Relaxed structures from a DFT study of Pd on Hf's site in HfSiO4 (I41/amd)

They can include metastable forms and reference structures, such as a clean host or a free molecule. Learned potentials proposed many of the starting structures, and made any amorphous part.

A periodic cell (Hf15O64PdSi16, charge -2), relaxed in r2SCAN with forces of up to 0.18 eV/Å left:
96
Lattice="6.5812 -6.5812 5.9708 6.5812 6.5812 5.9708 -6.5812 -6.5812 5.9708" pbc="T T T"
O -1.225 -1.647 2.67
O 1.224 -1.646 2.671
Si 0 -1.646 3.733
Hf 3.298 1.654 3.73
O 3.342 -2.86 4.155
O 3.342 -0.432 4.155
O 0 -2.867 4.801
O 0 -0.426 4.802
Hf 0 -4.952 5.223
Si 3.348 -1.646 5.253
O -4.503 -4.938 5.63
O -2.075 -4.929 5.641
O 2.077 -4.93 5.64
O 4.501 -4.938 5.63
O 2.077 1.638 5.64
O 4.504 1.646 5.628
O 2.085 -1.647 6.281
O 4.508 -1.646 6.402
Si -3.298 -4.932 6.717
Si 3.298 -4.931 6.718
Hf 0.001 -1.645 6.716
Pd 6.583 -1.644 6.669
Si 3.299 1.638 6.716
Hf 6.584 4.936 6.717
O 6.582 -3.75 7.03
O 6.582 0.46 7.031
O 0 -6.138 7.147
O 0.001 -3.712 7.102
O 6.581 -6.166 7.16
O 6.581 2.875 7.162
O -3.296 -6.152 7.794
O 3.296 -6.152 7.796
O -3.296 -3.724 7.802
O 3.297 -3.724 7.803
O 3.297 0.434 7.803
O 3.298 2.858 7.795
Hf -3.278 -8.228 8.208
Hf 3.277 -8.227 8.211
Si 0 -4.909 8.206
Si 6.582 -4.897 8.182
Hf 3.336 -1.645 8.237
Si 6.583 1.606 8.184
O -1.224 -8.228 8.548
O 1.224 -8.229 8.549
O -1.213 -1.647 8.612
O 1.213 -1.647 8.611
O 5.23 -1.647 8.913
O 7.935 -1.647 8.914
O -1.234 -4.85 9.254
O 1.234 -4.85 9.254
O 5.367 -4.899 9.28
O 7.795 -4.899 9.281
O 5.368 1.607 9.282
O 7.796 1.607 9.283
Si 0 -8.227 9.645
Hf 3.282 -4.926 9.706
Si 0.001 -1.646 9.7
Hf 3.282 1.632 9.705
Hf 9.882 1.635 9.699
Si 6.582 -1.647 9.75
O 3.24 -9.443 10.126
O 3.241 -7.013 10.126
O 3.205 -2.881 10.149
O 9.959 -2.88 10.149
O 3.207 -0.412 10.149
O 9.958 -0.413 10.149
O -0.001 -9.583 10.484
O 0 -6.87 10.481
O -0.001 -2.859 10.788
O -0.001 -0.434 10.789
O 6.581 -0.421 10.85
O 6.581 -2.871 10.85
Hf 0 -11.484 11.175
Si 3.235 -8.228 11.222
Hf 0.003 -4.972 11.177
Hf 6.58 -4.921 11.193
Si 3.262 -1.646 11.196
Si 9.9 -1.647 11.197
O 2.079 -4.936 11.601
O 4.505 -4.944 11.613
O 4.498 -8.229 12.251
O 2.068 -1.645 12.301
O 4.49 -1.646 12.256
O 8.673 -1.646 12.257
O 11.095 -1.646 12.302
O 2.074 -8.228 12.371
Si 3.283 -4.943 12.689
Hf 6.581 -1.648 12.681
O 6.583 -6.161 13.074
O 6.582 -3.738 13.119
O 3.285 -6.151 13.773
O 3.284 -3.721 13.766
Hf 3.243 -8.228 14.205
Si 6.581 -4.966 14.179
O 5.347 -5.023 15.226
O 7.817 -5.022 15.226

A periodic cell (Hf15O64PdSi16, charge -2, atomic moments summing to 2 μB), relaxed in r2SCAN with forces of up to 0.32 eV/Å left:
96
Lattice="6.5812 -6.5812 5.9708 6.5812 6.5812 5.9708 -6.5812 -6.5812 5.9708" pbc="T T T"
O -1.226 -1.647 2.669
O 1.227 -1.647 2.669
Si 0 -1.646 3.731
Hf 3.295 1.65 3.729
O 3.304 -2.862 4.144
O 3.305 -0.431 4.144
O 0 -2.873 4.794
O 0 -0.42 4.794
Hf 0 -4.942 5.221
Si 3.283 -1.646 5.237
O -4.497 -4.944 5.629
O -2.071 -4.931 5.644
O 2.072 -4.932 5.642
O 4.497 -4.944 5.628
O 2.072 1.639 5.643
O 4.497 1.652 5.628
O 2.024 -1.646 6.268
O 4.415 -1.647 6.38
Si -3.294 -4.934 6.717
Si 3.294 -4.934 6.716
Pd 6.581 -1.657 6.713
Hf 0 -1.645 6.712
Si 3.294 1.642 6.716
Hf 6.583 4.935 6.721
O 0 -6.143 7.145
O 6.582 -3.814 7.055
O 0.001 -3.719 7.115
O 6.581 0.516 7.053
O 6.581 -6.205 7.165
O 6.581 2.911 7.166
O -3.294 -6.156 7.79
O 3.295 -6.155 7.79
O -3.283 -3.73 7.805
O 3.284 -3.731 7.805
O 3.283 0.438 7.805
O 3.296 2.863 7.791
Hf -3.286 -8.227 8.208
Hf 3.286 -8.228 8.211
Si 0 -4.92 8.212
Si 6.582 -4.947 8.197
Hf 3.331 -1.647 8.21
Si 6.582 1.65 8.194
O -1.223 -8.228 8.567
O 1.224 -8.228 8.566
O -1.215 -1.647 8.619
O 1.216 -1.646 8.618
O 5.272 -1.646 8.834
O 7.892 -1.645 8.835
O -1.231 -4.881 9.265
O 1.232 -4.881 9.264
O 5.365 -4.925 9.288
O 7.797 -4.924 9.29
O 5.365 1.63 9.287
O 7.797 1.63 9.288
Si 0.001 -8.225 9.659
Hf 3.286 -4.931 9.704
Si 0 -1.646 9.702
Si 6.582 -1.646 9.746
Hf 3.284 1.639 9.704
Hf 9.878 1.639 9.699
O 3.278 -9.443 10.115
O 3.277 -7.011 10.115
O 3.239 -2.876 10.138
O 9.925 -2.876 10.138
O 3.239 -0.415 10.138
O 9.926 -0.416 10.138
O 0 -9.534 10.574
O 0 -6.912 10.564
O 0 -2.862 10.785
O 6.581 -2.871 10.836
O 0 -0.43 10.784
O 6.582 -0.421 10.837
Hf 0.002 -11.477 11.196
Si 3.298 -8.227 11.208
Hf 0.002 -4.979 11.197
Hf 6.58 -4.932 11.193
Si 3.276 -1.646 11.191
Si 9.888 -1.646 11.192
O 2.085 -4.929 11.599
O 4.51 -4.942 11.614
O 4.558 -8.228 12.238
O 2.073 -1.646 12.287
O 4.498 -1.645 12.259
O 8.665 -1.646 12.259
O 11.09 -1.646 12.288
O 2.165 -8.228 12.35
Si 3.288 -4.94 12.688
Hf 6.581 -1.647 12.685
O 6.582 -6.154 13.087
O 6.582 -3.73 13.115
O 3.298 -6.144 13.775
O 3.286 -3.718 13.761
Hf 3.25 -8.227 14.177
Si 6.581 -4.952 14.183
O 5.352 -4.988 15.237
O 7.812 -4.988 15.237

A periodic cell (Hf15O64PdSi16), relaxed in r2SCAN with forces of up to 0.13 eV/Å left:
96
Lattice="6.5812 -6.5812 5.9708 6.5812 6.5812 5.9708 -6.5812 -6.5812 5.9708" pbc="T T T"
O -1.218 -1.648 2.645
O 1.218 -1.648 2.646
Si 0 -1.649 3.717
Hf 3.298 1.639 3.732
O 3.326 -2.864 4.149
O 3.328 -0.433 4.15
O 0 -2.859 4.804
O 0 -0.44 4.806
Hf 0 -4.92 5.246
Si 3.367 -1.649 5.232
O -4.507 -4.943 5.633
O -2.075 -4.933 5.649
O 2.076 -4.934 5.647
O 4.507 -4.943 5.632
O 2.077 1.635 5.647
O 4.507 1.646 5.631
O 2.116 -1.649 6.296
O 4.551 -1.649 6.356
Si -3.3 -4.936 6.72
Si 3.3 -4.937 6.719
Hf 0 -1.649 6.689
Si 3.3 1.639 6.72
Hf 6.583 4.934 6.707
O 0 -6.136 7.15
O 6.581 -6.105 7.137
O 0 -3.705 7.112
O 6.582 -3.669 7.148
O 6.583 0.37 7.147
O 6.581 2.81 7.14
Pd 6.584 -1.651 7.167
O -3.298 -6.153 7.8
O 3.298 -6.152 7.801
O -3.307 -3.717 7.797
O 3.307 -3.719 7.797
O 3.308 0.421 7.797
O 3.3 2.854 7.802
Hf -3.277 -8.23 8.213
Hf 3.276 -8.23 8.215
Si 0 -4.909 8.212
Si 6.582 -4.909 8.232
Hf 3.237 -1.649 8.197
Si 6.582 1.611 8.231
O -1.217 -8.231 8.601
O 1.217 -8.231 8.601
O -1.206 -1.65 8.613
O 1.206 -1.649 8.612
O 5.357 -1.651 8.719
O 7.806 -1.653 8.721
O -1.23 -4.863 9.267
O 1.23 -4.862 9.266
O 5.365 -4.916 9.309
O 7.797 -4.917 9.31
O 5.365 1.618 9.308
O 7.797 1.619 9.31
Si 0 -8.231 9.716
Hf 3.282 -4.941 9.707
Si 0.001 -1.649 9.713
Hf 3.281 1.644 9.709
Hf 9.881 1.645 9.705
Si 6.58 -1.65 9.827
O 3.255 -9.446 10.12
O 3.254 -7.014 10.12
O 3.303 -2.858 10.109
O 9.862 -2.858 10.11
O 3.303 -0.439 10.109
O 9.861 -0.439 10.11
O 0 -9.551 10.606
O 0 -6.908 10.603
O -0.001 -2.863 10.793
O 6.581 -2.88 10.838
O 0 -0.435 10.792
O 6.581 -0.419 10.836
Hf 0.001 -11.469 11.165
Si 3.214 -8.23 11.202
Hf 0.002 -4.992 11.166
Hf 6.58 -4.96 11.216
Si 3.292 -1.648 11.198
Si 9.871 -1.649 11.199
O 2.074 -4.935 11.603
O 4.505 -4.947 11.619
O 2.028 -8.23 12.326
O 4.465 -8.231 12.267
O 2.074 -1.649 12.271
O 4.511 -1.648 12.273
O 8.652 -1.649 12.273
O 11.089 -1.649 12.273
Si 3.281 -4.943 12.691
Hf 6.581 -1.651 12.765
O 6.582 -6.175 13.083
O 6.582 -3.744 13.12
O 3.273 -6.162 13.768
O 3.282 -3.726 13.772
Hf 3.345 -8.23 14.166
Si 6.581 -4.97 14.183
O 5.351 -5.017 15.238
O 7.811 -5.016 15.237

A periodic cell (Hf15O64PdSi16, charge +2), relaxed in r2SCAN with forces of up to 0.24 eV/Å left:
96
Lattice="6.5812 -6.5812 5.9708 6.5812 6.5812 5.9708 -6.5812 -6.5812 5.9708" pbc="T T T"
O -1.211 -1.664 2.655
O 1.223 -1.645 2.669
Si -0.005 -1.652 3.734
Hf 3.284 1.622 3.743
O 3.355 -2.854 4.138
O 3.319 -0.432 4.157
O -0.023 -2.846 4.844
O -0.03 -0.453 4.833
Hf -0.008 -4.925 5.24
Si 3.376 -1.651 5.224
O -4.519 -4.91 5.645
O 2.07 -4.884 5.632
O 4.503 -4.938 5.623
O 2.088 1.631 5.647
O 4.529 1.623 5.631
O -2.084 -4.91 5.654
O 2.136 -1.662 6.303
O 4.568 -1.613 6.349
Si -3.305 -4.909 6.732
Si 3.294 -4.914 6.705
Hf 0.097 -1.656 6.686
Si 3.314 1.631 6.721
Hf 6.612 4.96 6.743
O 0.044 -6.143 7.122
O 6.58 -6.097 7.146
O -0.038 -3.702 7.15
O 6.58 -3.654 7.13
O 6.497 0.392 7.117
O 6.59 2.82 7.125
Pd 6.472 -1.635 7.151
O -3.295 -6.135 7.809
O 3.289 -6.138 7.77
O -3.33 -3.692 7.828
O 3.316 -3.698 7.795
O 3.313 0.414 7.803
O 3.327 2.852 7.794
Hf -3.277 -8.217 8.216
Hf 3.314 -8.224 8.154
Si 0.013 -4.939 8.21
Si 6.584 -4.889 8.232
Hf 3.262 -1.637 8.231
Si 6.56 1.621 8.229
O 1.243 -8.34 8.528
O -1.187 -8.092 8.647
O 1.242 -1.654 8.613
O -1.153 -1.642 8.591
O 7.837 -1.644 8.612
O 5.382 -1.704 8.746
O -1.178 -5.016 9.327
O 1.228 -4.88 9.287
O 5.372 -4.895 9.311
O 7.797 -4.92 9.314
O 5.355 1.64 9.315
O 7.782 1.626 9.296
Si 0.054 -8.414 9.614
Hf 3.305 -4.899 9.686
Si 0.045 -1.642 9.708
Hf 3.268 1.643 9.711
Hf 9.872 1.661 9.702
Si 6.664 -1.66 9.792
O 3.264 -6.973 10.023
O 3.148 -9.43 10.097
O 9.933 -2.862 10.144
O 3.311 -2.842 10.123
O 3.315 -0.43 10.123
O 9.895 -0.438 10.138
O -0.106 -9.631 10.572
O 0.515 -7.123 10.686
O 0.012 -2.86 10.785
O 6.661 -2.875 10.825
O 0.026 -0.455 10.804
O 6.631 -0.424 10.799
Si 3.079 -8.16 11.066
Hf -0.015 -11.537 11.169
Hf 6.579 -4.958 11.219
Hf 0.022 -4.86 11.191
Si 3.313 -1.635 11.217
Si 9.914 -1.646 11.225
O 4.499 -4.967 11.618
O 2.07 -4.937 11.61
O 1.379 -7.824 11.67
O 4.037 -8.215 12.332
O 2.091 -1.644 12.289
O 4.534 -1.643 12.288
O 8.682 -1.644 12.262
O 11.131 -1.641 12.287
Si 3.283 -4.952 12.702
Hf 6.604 -1.648 12.705
O 6.59 -6.195 13.073
O 6.538 -3.747 13.126
O 3.207 -6.179 13.779
O 3.306 -3.726 13.776
Si 6.567 -4.991 14.177
Hf 3.428 -8.218 14.315
O 5.334 -5.087 15.224
O 7.799 -5.026 15.234

A periodic cell (Hf15O64PdSi16, charge -4), relaxed in r2SCAN with forces of up to 0.17 eV/Å left:
96
Lattice="6.5812 -6.5812 5.9708 6.5812 6.5812 5.9708 -6.5812 -6.5812 5.9708" pbc="T T T"
O -1.242 -1.639 2.701
O 1.243 -1.639 2.701
Si 0 -1.64 3.741
Hf 3.303 1.676 3.739
O 3.29 -2.86 4.149
O 3.288 -0.418 4.147
O 0.001 -2.867 4.801
O 0.001 -0.412 4.799
Si 3.249 -1.638 5.234
Hf 0 -4.935 5.261
O -4.493 -4.953 5.625
O 4.494 -4.954 5.626
O 4.495 1.671 5.627
O -2.076 -4.919 5.669
O 2.076 -4.918 5.669
O 2.076 1.64 5.669
Pd 6.583 -1.628 6.152
O 1.991 -1.64 6.257
O 4.382 -1.635 6.349
Si -3.304 -4.922 6.727
Si 3.305 -4.922 6.728
Hf 0.001 -1.644 6.746
Si 3.305 1.643 6.728
Hf 6.581 4.941 6.728
O 6.582 -3.895 7.065
O 0.001 -3.723 7.097
O 6.582 0.617 7.067
O 0 -6.131 7.186
O 6.582 -6.275 7.259
O 6.582 3 7.261
O -3.293 -6.139 7.803
O 3.293 -6.14 7.803
O -3.349 -3.713 7.8
O 3.348 -3.712 7.799
O 3.344 0.434 7.801
O 3.294 2.862 7.802
Hf -3.257 -8.221 8.229
Hf 3.259 -8.221 8.228
Si 6.581 -4.976 8.228
Hf 3.388 -1.638 8.195
Si 6.581 1.702 8.229
Si 0 -4.901 8.257
O -1.227 -8.223 8.628
O 1.228 -8.222 8.629
O -1.225 -1.641 8.639
O 1.225 -1.641 8.64
O 5.269 -1.64 8.84
O 7.894 -1.64 8.841
O -1.288 -4.692 9.213
O 1.288 -4.693 9.215
O 5.367 -4.928 9.324
O 7.796 -4.928 9.323
O 5.368 1.651 9.325
O 7.795 1.651 9.325
Hf 3.279 -4.906 9.707
Si 0 -1.642 9.716
Si 6.581 -1.64 9.74
Hf 3.28 1.629 9.706
Hf 9.884 1.629 9.709
Si 0 -8.217 9.836
O 3.293 -9.441 10.119
O 3.295 -6.999 10.118
O -0.002 -6.575 10.128
O -0.001 -9.853 10.156
O 3.277 -2.87 10.166
O 9.887 -2.87 10.165
O 3.277 -0.408 10.165
O 9.886 -0.408 10.164
O 0.001 -2.848 10.817
O 0 -0.435 10.817
O 6.58 -2.86 10.855
O 6.581 -0.419 10.855
Hf -0.001 -11.487 11.227
Si 3.335 -8.22 11.204
Hf -0.002 -4.955 11.231
Hf 6.582 -4.926 11.229
Si 3.294 -1.639 11.212
Si 9.869 -1.639 11.212
O 2.087 -4.91 11.597
O 4.506 -4.941 11.64
O 4.592 -8.221 12.228
O 2.202 -8.218 12.32
O 2.089 -1.638 12.303
O 4.509 -1.639 12.293
O 8.654 -1.639 12.292
O 11.074 -1.638 12.302
Si 3.276 -4.938 12.698
Hf 6.582 -1.642 12.771
O 6.582 -6.143 13.067
O 6.581 -3.734 13.157
O 3.236 -6.146 13.772
O 3.287 -3.72 13.773
Hf 3.194 -8.221 14.168
Si 6.582 -4.968 14.223
O 5.296 -5.16 15.186
O 7.867 -5.159 15.187

A periodic cell (Hf15O64PdSi16, charge -3, atomic moments summing to 1 μB), relaxed in r2SCAN with forces of up to 0.24 eV/Å left:
96
Lattice="6.5812 -6.5812 5.9708 6.5812 6.5812 5.9708 -6.5812 -6.5812 5.9708" pbc="T T T"
O -1.231 -1.64 2.679
O 1.231 -1.639 2.679
Si 0 -1.639 3.733
Hf 3.298 1.662 3.731
O 3.303 -2.855 4.139
O 3.303 -0.423 4.139
O 0 -2.869 4.79
O 0 -0.41 4.791
Hf -0.001 -4.938 5.226
Si 3.269 -1.639 5.236
O -4.496 -4.932 5.628
O -2.073 -4.922 5.649
O 2.074 -4.922 5.648
O 4.497 -4.932 5.627
O 2.074 1.644 5.648
O 4.497 1.654 5.627
O 1.996 -1.639 6.246
O 4.384 -1.639 6.379
Si -3.298 -4.924 6.719
Si 3.298 -4.924 6.718
Hf 0 -1.638 6.719
Pd 6.582 -1.639 6.694
Si 3.298 1.645 6.718
Hf 6.583 4.943 6.719
O 6.582 -3.842 7.056
O 0.001 -3.713 7.108
O 6.581 0.564 7.056
O 6.581 -6.231 7.194
O 0 -6.135 7.151
O 6.581 2.953 7.195
O -3.297 -6.148 7.789
O 3.298 -6.147 7.789
O -3.291 -3.723 7.808
O 3.291 -3.724 7.808
O 3.292 0.446 7.807
O 3.299 2.869 7.789
Hf -3.284 -8.221 8.208
Hf 3.284 -8.22 8.21
Si 6.582 -4.955 8.201
Si 0 -4.907 8.215
Hf 3.346 -1.639 8.203
Si 6.582 1.676 8.201
O -1.227 -8.221 8.563
O 1.228 -8.22 8.562
O -1.218 -1.64 8.62
O 1.218 -1.639 8.619
O 5.208 -1.638 8.934
O 7.955 -1.639 8.935
O 5.366 -4.922 9.298
O 7.797 -4.922 9.299
O -1.241 -4.843 9.251
O 1.241 -4.843 9.251
O 5.366 1.643 9.297
O 7.797 1.643 9.299
Si 0 -8.22 9.671
Hf 3.283 -4.919 9.706
Si 0 -1.639 9.702
Si 6.581 -1.639 9.736
Hf 3.281 1.641 9.705
Hf 9.881 1.641 9.701
O 3.28 -9.437 10.109
O 3.28 -7.004 10.11
O 3.209 -2.878 10.155
O 9.954 -2.878 10.154
O 3.21 -0.399 10.155
O 9.954 -0.4 10.155
O 0 -9.602 10.46
O 0 -6.837 10.459
O -0.001 -2.855 10.787
O 6.581 -2.867 10.844
O 0 -0.424 10.787
O 6.582 -0.411 10.844
Hf 0.002 -11.461 11.209
Si 3.313 -8.22 11.206
Hf 0.002 -4.979 11.209
Hf 6.58 -4.922 11.198
Si 3.271 -1.639 11.192
Si 9.893 -1.639 11.192
O 2.084 -4.928 11.599
O 4.508 -4.937 11.62
O 4.586 -8.221 12.216
O 2.197 -8.221 12.349
O 2.075 -1.639 12.297
O 4.497 -1.638 12.257
O 8.667 -1.639 12.257
O 11.088 -1.639 12.298
Si 3.284 -4.936 12.689
Hf 6.581 -1.641 12.687
O 6.582 -6.146 13.079
O 6.582 -3.725 13.122
O 3.29 -6.136 13.778
O 3.283 -3.712 13.759
Hf 3.235 -8.22 14.171
Si 6.581 -4.952 14.186
O 5.341 -5.015 15.222
O 7.822 -5.015 15.222

A periodic cell (Hf15O64PdSi16, charge -1, atomic moments summing to 1 μB), relaxed in r2SCAN with forces of up to 0.18 eV/Å left:
96
Lattice="6.5812 -6.5812 5.9708 6.5812 6.5812 5.9708 -6.5812 -6.5812 5.9708" pbc="T T T"
O -1.219 -1.648 2.637
O 1.214 -1.647 2.64
Si -0.004 -1.647 3.714
Hf 3.294 1.646 3.722
O 3.299 -2.861 4.134
O 3.301 -0.433 4.135
O -0.005 -2.867 4.786
O -0.005 -0.428 4.786
Hf -0.005 -4.933 5.229
Si 3.311 -1.647 5.226
O -4.508 -4.93 5.627
O -2.077 -4.932 5.638
O 2.072 -4.932 5.635
O 4.501 -4.931 5.625
O 2.072 1.638 5.636
O 4.502 1.637 5.624
O 2.054 -1.647 6.274
O 4.467 -1.648 6.353
Si -3.3 -4.933 6.711
Si 3.293 -4.933 6.71
Hf -0.005 -1.646 6.699
Si 3.294 1.638 6.709
Hf 6.582 4.936 6.707
O -0.003 -6.138 7.144
O 6.576 -6.109 7.135
O -0.002 -3.711 7.104
O 6.579 -3.674 7.104
Pd 6.583 -1.648 7.06
O 6.58 0.379 7.104
O 6.577 2.816 7.136
O -3.301 -6.152 7.787
O 3.295 -6.152 7.787
O -3.295 -3.722 7.794
O 3.287 -3.724 7.795
O 3.288 0.43 7.794
O 3.297 2.856 7.788
Hf -3.283 -8.228 8.2
Hf 3.277 -8.228 8.204
Si -0.003 -4.911 8.205
Si 6.579 -4.889 8.208
Hf 3.276 -1.648 8.191
Si 6.579 1.596 8.207
O -1.223 -8.229 8.582
O 1.217 -8.228 8.583
O -1.215 -1.648 8.613
O 1.207 -1.647 8.61
O 5.301 -1.647 8.789
O 7.856 -1.648 8.789
O -1.233 -4.866 9.26
O 1.227 -4.869 9.259
O 5.361 -4.897 9.289
O 7.794 -4.9 9.291
O 5.362 1.602 9.289
O 7.795 1.606 9.291
Si -0.004 -8.228 9.692
Hf 3.28 -4.933 9.698
Si -0.003 -1.647 9.704
Hf 3.279 1.639 9.701
Hf 9.877 1.641 9.692
Si 6.579 -1.648 9.792
O 3.278 -9.443 10.104
O 3.277 -7.013 10.105
O 3.259 -2.868 10.12
O 9.896 -2.868 10.121
O 3.259 -0.425 10.12
O 9.896 -0.426 10.121
O -0.006 -9.552 10.575
O -0.006 -6.904 10.574
O -0.002 -2.862 10.788
O 6.58 -2.874 10.842
O -0.002 -0.433 10.788
O 6.581 -0.421 10.842
Hf -0.001 -11.462 11.165
Si 3.265 -8.229 11.195
Hf 0 -4.995 11.166
Hf 6.576 -4.943 11.199
Si 3.277 -1.647 11.189
Si 9.88 -1.647 11.19
O 2.073 -4.945 11.597
O 4.503 -4.944 11.608
O 4.518 -8.229 12.247
O 2.105 -8.229 12.319
O 2.068 -1.647 12.276
O 4.499 -1.646 12.259
O 8.659 -1.647 12.263
O 11.091 -1.647 12.275
Si 3.281 -4.943 12.683
Hf 6.576 -1.648 12.725
O 6.58 -6.163 13.075
O 6.579 -3.738 13.115
O 3.286 -6.154 13.765
O 3.28 -3.723 13.758
Hf 3.298 -8.228 14.157
Si 6.578 -4.964 14.176
O 5.349 -5.009 15.231
O 7.808 -5.006 15.23

A periodic cell (Hf15O64PdSi16, charge +1, atomic moments summing to 0.9 μB), relaxed in r2SCAN with forces of up to 0.35 eV/Å left:
96
Lattice="6.5812 -6.5812 5.9708 6.5812 6.5812 5.9708 -6.5812 -6.5812 5.9708" pbc="T T T"
O -1.215 -1.649 2.651
O 1.213 -1.649 2.652
Si -0.002 -1.649 3.729
Hf 3.287 1.639 3.742
O 3.33 -2.863 4.151
O 3.33 -0.435 4.152
O -0.001 -2.861 4.813
O -0.001 -0.437 4.814
Hf -0.001 -4.918 5.244
Si 3.366 -1.649 5.237
O -4.509 -4.945 5.64
O 4.509 -4.944 5.638
O 4.51 1.647 5.638
O -2.074 -4.935 5.651
O 2.075 -4.934 5.651
O 2.075 1.637 5.65
O 2.119 -1.649 6.303
O 4.565 -1.65 6.35
Si -3.297 -4.938 6.723
Si 3.298 -4.937 6.724
Hf 0.001 -1.648 6.689
Si 3.298 1.639 6.724
Hf 6.582 4.934 6.721
O 6.581 -6.105 7.141
O -0.001 -3.708 7.125
O 6.582 -3.669 7.138
O 6.582 0.371 7.136
O 6.581 2.808 7.141
O 0 -6.146 7.16
Pd 6.581 -1.649 7.181
O -3.295 -6.153 7.806
O 3.296 -6.153 7.806
O -3.302 -3.719 7.802
O 3.303 -3.719 7.802
O 3.303 0.421 7.802
O 3.297 2.855 7.806
Hf -3.3 -8.23 8.21
Hf 3.293 -8.23 8.212
Si 0.004 -4.916 8.216
Si 6.581 -4.904 8.234
Hf 3.237 -1.649 8.202
Si 6.582 1.606 8.234
O -1.22 -8.23 8.605
O 1.221 -8.23 8.599
O -1.205 -1.649 8.614
O 1.206 -1.649 8.613
O 5.356 -1.648 8.724
O 7.807 -1.648 8.724
O -1.221 -4.888 9.285
O 1.223 -4.881 9.285
O 5.365 -4.914 9.309
O 7.797 -4.914 9.309
O 5.365 1.616 9.309
O 7.798 1.617 9.309
Si 0.004 -8.23 9.688
Hf 3.29 -4.94 9.713
Si 0.001 -1.649 9.71
Hf 3.288 1.643 9.713
Hf 9.871 1.645 9.713
Si 6.581 -1.648 9.83
O 3.252 -9.445 10.123
O 3.251 -7.015 10.124
O 3.299 -2.859 10.113
O 9.868 -2.859 10.112
O 3.299 -0.438 10.113
O 9.868 -0.438 10.112
O -0.004 -9.543 10.602
O -0.004 -6.916 10.6
O -0.001 -2.858 10.795
O 6.582 -2.881 10.838
O -0.001 -0.44 10.795
O 6.582 -0.416 10.839
Hf 0.003 -11.524 11.192
Si 3.217 -8.23 11.205
Hf 6.58 -4.961 11.215
Hf 0.003 -4.936 11.191
Si 3.29 -1.649 11.202
Si 9.876 -1.649 11.201
O 2.072 -4.934 11.611
O 4.507 -4.944 11.621
O 2.012 -8.232 12.316
O 4.461 -8.23 12.275
O 2.069 -1.649 12.274
O 4.508 -1.649 12.278
O 8.657 -1.649 12.276
O 11.094 -1.649 12.275
Si 3.285 -4.941 12.694
Hf 6.585 -1.65 12.734
O 6.581 -6.17 13.095
O 6.582 -3.733 13.131
O 3.278 -6.161 13.772
O 3.286 -3.726 13.777
Hf 3.346 -8.23 14.173
Si 6.584 -4.963 14.186
O 5.361 -4.991 15.256
O 7.804 -4.997 15.256

A periodic cell (Hf15O64PdSi16, charge +2), relaxed in HSE06 with forces of up to 0.21 eV/Å left:
96
Lattice="6.5812 -6.5812 5.9708 6.5812 6.5812 5.9708 -6.5812 -6.5812 5.9708" pbc="T T T"
O -1.202 -1.665 2.655
O 1.221 -1.645 2.673
Si -0.003 -1.652 3.734
Hf 3.284 1.624 3.746
O 3.363 -2.848 4.144
O 3.334 -0.435 4.162
O -0.024 -2.841 4.842
O -0.029 -0.457 4.83
Hf -0.008 -4.925 5.238
Si 3.397 -1.649 5.229
O 2.073 -4.882 5.635
O 4.498 -4.936 5.627
O 2.093 1.63 5.65
O 4.525 1.622 5.636
O -4.517 -4.905 5.65
O -2.091 -4.904 5.656
O 2.155 -1.659 6.302
O 4.592 -1.615 6.344
Si -3.307 -4.906 6.732
Si 3.293 -4.913 6.706
Hf 0.107 -1.656 6.684
Si 3.313 1.631 6.721
Hf 6.612 4.958 6.746
O 0.039 -6.137 7.122
O 6.58 -6.081 7.147
O 6.567 -3.629 7.145
O 6.495 0.368 7.131
O 6.587 2.801 7.125
O -0.036 -3.705 7.151
Pd 6.47 -1.634 7.16
O -3.295 -6.128 7.807
O 3.29 -6.13 7.769
O -3.329 -3.697 7.829
O 3.314 -3.7 7.792
O 3.313 0.417 7.8
O 3.326 2.847 7.792
Hf -3.272 -8.216 8.22
Hf 3.315 -8.223 8.155
Si 0.011 -4.939 8.209
Si 6.582 -4.874 8.23
Hf 3.266 -1.635 8.233
Si 6.558 1.607 8.228
O 1.238 -8.339 8.53
O -1.179 -8.093 8.646
O 1.239 -1.655 8.614
O -1.147 -1.644 8.591
O 7.821 -1.643 8.591
O 5.398 -1.693 8.734
O -1.176 -5.013 9.322
O 1.221 -4.886 9.285
O 5.376 -4.891 9.31
O 7.791 -4.915 9.308
O 5.357 1.635 9.312
O 7.776 1.624 9.292
Si 0.055 -8.417 9.613
Hf 3.304 -4.9 9.685
Si 0.044 -1.647 9.708
Hf 3.268 1.647 9.709
Hf 9.869 1.662 9.705
Si 6.671 -1.657 9.79
O 3.258 -6.979 10.027
O 3.137 -9.42 10.099
O 9.93 -2.857 10.149
O 3.312 -2.837 10.128
O 3.316 -0.433 10.128
O 9.892 -0.44 10.143
O -0.105 -9.633 10.563
O 0.52 -7.148 10.699
O 0.016 -2.86 10.782
O 6.662 -2.869 10.817
O 0.029 -0.464 10.801
O 6.636 -0.429 10.794
Si 3.053 -8.158 11.069
Hf -0.018 -11.54 11.167
Hf 6.58 -4.957 11.218
Hf 0.018 -4.867 11.189
Si 3.312 -1.634 11.219
Si 9.915 -1.644 11.225
O 4.493 -4.969 11.62
O 2.072 -4.94 11.616
O 1.359 -7.832 11.653
O 4.012 -8.215 12.327
O 2.096 -1.643 12.29
O 4.53 -1.642 12.287
O 8.688 -1.642 12.261
O 11.128 -1.641 12.284
Si 3.283 -4.953 12.702
Hf 6.605 -1.647 12.703
O 6.59 -6.192 13.076
O 6.538 -3.753 13.124
O 3.209 -6.171 13.78
O 3.307 -3.729 13.775
Si 6.567 -4.992 14.176
Hf 3.427 -8.217 14.317
O 5.339 -5.088 15.221
O 7.795 -5.028 15.23
